Computed values

At the GGA-PBEsol level, Ga3P2As in C222 shows a formation energy from the elements of -0.37 eV atom⁻¹. According to GGA-PBEsol, RbZnP in P6_3/mmc (same cell size and shape as KZnP) has a wavenumber of the lowest-lying optical phonon at the Brillouin zone centre (negative if imaginary) of 69.74 cm-1. According to r²SCAN, CdSe in Fm-3m (+2% biaxial strain in the (001) plane, other dimensions held) (remark: without LO-TO splitting) has a maximum zone-center phonon frequency (no LO-TO splitting) of 93 cm-1. Measurements on unstrained CdSe (wurtzite, P63mc) find a zone-centre TO phonon of 170 cm⁻¹ (E1). According to r²SCAN, Ti2CoAl2 in P-1 has a volume of 14.5 Å^3/atom. At the HSE level, VGeO4 in I-4 shows a computed E_gap of 2.76 eV. According to HSE, In2Al3N5 in R3m has a computed Eg^dir of 2.107 eV. At the GLLB-SC level, magnesium germanium nitride in I-42d shows a computed Eg^dir of 4.569 eV. Experiment gives MgGeN2 (Pna21) a band gap of 4.28 eV (film, optical transmittance). At the GGA-PBEsol level, SnHf2SiO8 in Immm shows a volume of 11.2 Å^3/atom. At the GGA-PBEsol level, Mg2SnSiN4 in I-42m (pressurized to 15 GPa) shows a computed Eg^dir of 2.362 eV. At the optB86b-vdW level, Mg5InZn in P4/mmm shows a computed E_gap of 0.00 eV. At the r2SCAN+D3(BJ) level, In4P2BiSb in P3m1 (remark: doubtful: it includes the strain energy of another functional's geometry) shows a formation energy from the elements of -0.16 eV atom⁻¹. At the HSE level, La6MoSe12 in R-3 shows a formation energy from the elements of -1.73 eV atom⁻¹. According to HSE, Mg3ZrPd4 in P4/mmm has a computed E_gap of 0.00 eV. At the GGA-PBEsol level, Ca2Bi2O7 in P-1 shows a Hill shear modulus of 18.14 GPa, a Hill-averaged Young's modulus of 50.17 GPa, a ν_VRH of 0.383, a polycrystalline P-wave velocity of 4.065 km/s and a transverse sound velocity vt of the polycrystalline aggregate of 1.769 km/s. At the r2SCAN+D3(BJ)-ATM level, ScPt2In in P63/mmc shows a volume of 18.5 Å^3/atom. According to GGA-PBEsol, In3AlAs2P2 in P3m1 has a volume of 25.4 Å^3/atom. According to HSE, Pb4GeSn3 in Amm2 (-2.4% equibiaxial strain in (010), other strain components zero) has a computed E_gap of 0.00 eV. According to PET-OMat-S (machine-learned potential), ilmenite-type zinc metasilicate has a volume of 9.3 Å^3/atom. In the lab, ZnSiO3 (C2/c) shows a volume of 11.05 Å³/atom (diffraction). At the HSE12 level, Mg2Zn2S3Se in P3m1 shows a computed E_gap of 3.62 eV. At the GGA-PBEsol level, SrRh2B2 in Fddd shows an electron-phonon mass enhancement parameter λ of 0.201 and an electron mean free path λ (300 K) of 11.17 nm. At the GGA-PBEsol level, TaIrGe in P-6m2 shows a ρph(300 K) in the ab plane of 18.81 μΩ-cm, a ρc (phonon-limited, 300 K) of 21.23 μΩ-cm, an electron-phonon mass enhancement parameter λ of 0.255 and an electron mean free path λ (300 K) of 12.24 nm. According to GGA-PBEsol, V3Mo3Al2C4 in P3m1 (same cell size and shape as Ta3Mo3Al2C4) has a near-Fermi-level density of states (DOS, window half-width ≈ 0.4 eV) of 0.753 states/eV per atom. According to GGA-PBEsol, high-pressure clinoenstatite (MgSiO3) in C2/c (-0.75% biaxial strain in the (001) plane) has a wavenumber of the lowest-lying optical phonon at the Brillouin zone centre (negative if imaginary) of 160.5 cm-1. At the GGA-PBEsol level, Sn3Ge4C in P3m1 (pressurized to 3 GPa) shows a volume of 22.8 Å^3/atom.